DFT results

Compound	Symmetry	Case	Method	Remark	Result	experimental value
YNbO4	P21/c	-	PBEsol	-	average volume per atom 13 Å³ per atom	YNbO4 (C2/c): volume = 12.22 Å³/atom (diffraction)
C	R-3m	started as R-3m (form 2)	LDA	-	average volume per atom 9 Å³ per atom	C (Fd-3m): volume = 5.67 Å³/atom (293 K, diffraction)
ordered Si0.5Ge0.125Sn0.375	Cm, No. 8	(001)-plane biaxial strain: -1.5%	SevenNet-0 (machine-learned potential)	doubtful: it relaxed to a cell whose proportions differ from the given one's by over 8%	strain energy E_s 2.564 meV atom⁻¹; average in-plane stress (σ_xx + σ_yy)/2 (tensile > 0) -1.070 GPa	-
ZrNCl	-	2D sheet, uniaxial strain of +1.5% in the sheet plane, transverse to the shortest primitive vector, no Poisson relaxation	PBEsol	-	ionization energy 6.7 eV	-